- TlMnGe2O6 (C2/c): PBE+U net magnetization 0.40 μ_B/atom
- rhombohedral AuCu6 intermetallic (R-3m), -0.5% uniaxial strain along [0001]: RPBE density of states N(E) averaged over approximately EF ± 0.2 eV 0.302 states/eV per atom
- cubic CuRuCoNi intermetallic (F-43m): vdW-DF-cx net magnetization 0.89 μ_B/atom
- rhombohedral Mo6Co7 intermetallic (R-3m): PBEsol calculated Eg 0.00 eV
- hexagonal Mo3InTe3 (molybdenum indium telluride) (P6_3/m), -3% biaxial strain in the (0001) plane: LDA calculated Eg 0.00 eV; vs experiment: unstrained Mo3InTe3 (P63/m): band gap = 0 eV (a metal, no gap)
- trigonal Ge5Si7 (P3m1), -1.5% biaxial strain in the (10-10) plane: HSE06 (remark: doubtful: the result may owe much to the strain of another method's geometry) calculated smallest direct gap 0.807 eV
- trigonal MgZn3O4 (magnesium zinc oxide) (P3m1), +1.2% biaxial strain in the (11-20) plane: PBEsol (11-20) out-of-plane strain -1.272 %
- rhombohedral MnNiC2O6 (R-3): HSE03 maximum site-projected spin moment 4.260 μB
- La4SbBi3 (Pm-3m): PBE (remark: without LO-TO splitting) highest phonon wavenumber at q = 0 (without LO–TO splitting) 117 1/cm
- CsCl-type RbI (Pm-3m): PET-OMat-S (machine-learned potential) volume 45.4 Å^3/atom; vs experiment: RbI (Fm-3m): volume = 49.47 Å³/atom (diffraction)
- α-CsCl (Pm-3m): PET-OMat-S (machine-learned potential) volume 37.3 Å^3/atom; vs experiment: volume = 35.04 Å³/atom (diffraction)
- In3AlSb2As2 (C2): PBEsol B0 51 GPa
- WMoN2 (Pmc21), -0.8% biaxial strain in the (010) plane: PBEsol density of states N(E) averaged over approximately EF ± 0.2 eV 0.409 states/eV per atom, energy difference ΔE with respect to the unstrained lattice 3.086 meV/atom, avg. in-plane stress (+ = tension) -6.041 GPa
- cubic perovskite BaTiO3, +0.75% biaxial strain in the (001) plane: r2SCAN (remark: doubtful) hole effective mass (harmonic mean over directions) 1.137 m0
- Ge2NCl, sheet, +1% biaxial strain in its plane: LDA calculated Eg 0.70 eV
- WMoSe4 (P-6m2): GW (G₀W₀@PBE) calculated Eg 1.21 eV; vs experiment: Mo0.5W0.5Se2 (monolayer, P63/mmc): optical gap = 1.65 eV (monolayer, 12 K, photoluminescence)
- rhombohedral CdZnS2 (cadmium zinc sulfide) (R3m): HSE06@PBE calculated Eg 2.39 eV
- monoclinic Zr3WGe3Si5 (P2), +2.25% shear strain between [010] and [100]: revTPSS density of states N(E) averaged over approximately EF ± 0.4 eV 0.283 states/eV per atom
- hexagonal Ge3Si3N8 (P-6): LDA calculated Eg 2.84 eV
- trigonal InAl2BP4 (P3m1), +0.75% uniaxial strain along [0001]: GFN1-xTB (tight binding) lowest zone-center optical phonon frequency (negative if imaginary) 43.24 1/cm
- trigonal W3ZrS4Se4 (P3m1): LDA (remark: doubtful: it includes the strain energy of another functional's geometry) formation enthalpy -0.88 eV atom⁻¹
- Y3Sc2InN6 (P2/m): PET-OMat-S (machine-learned potential) formation enthalpy -1.45 eV atom⁻¹
- NbWS2Se2 (P3m1): PBE (remark: doubtful: it includes the strain energy of another functional's geometry) formation enthalpy -0.80 eV atom⁻¹
- monoclinic Zr4Co2In5 intermetallic (P2/m): PBEsol density of states N(E) averaged over approximately EF ± 0.4 eV 0.545 states/eV per atom
- Cd3ZnSe4 (Pm), +2.4% uniaxial strain along [100], other dimensions held: PET-OMAD-S (machine-learned potential) energy difference ΔE with respect to the unstrained lattice 4.298 meV/atom, σ (uniaxial, tension positive) 2.118 GPa
- Sn2Te3S (Cm), +1.5% biaxial strain in the (010) plane: rev-vdW-DF2 density of states N(E) averaged over approximately EF ± 0.4 eV 0.531 states/eV per atom, energy difference ΔE with respect to the unstrained lattice 2.092 meV/atom, avg. in-plane stress (+ = tension) 0.657 GPa
- Ga4Br7 (R-3m): PBEsol hole effective mass (harmonic mean over directions) 1.991 m0
- Al5C3N (P63mc): PET-MAD-S 1.6 (machine-learned potential) formation enthalpy -0.50 eV atom⁻¹
- MgCdCl4 (magnesium cadmium chloride), nanosheet: r2SCAN ionisation energy 8.35 eV
- orthorhombic HfZrO4 (hafnium zirconium oxide) (Pban): MS2 electron effective mass m* 0.86 m0
- monoclinic CoNiSi4 (cobalt nickel silicide) (C2/m), +3% uniaxial strain along [001]: PBE distance from silicon to the furthest atom in its first coordination sphere 2.830 Å, average transverse strain -0.833 %
- rhombohedral KTaS3 (potassium tantalum sulfide) (R3m), at 8 GPa: r2SCAN relative volume variation -9.668 %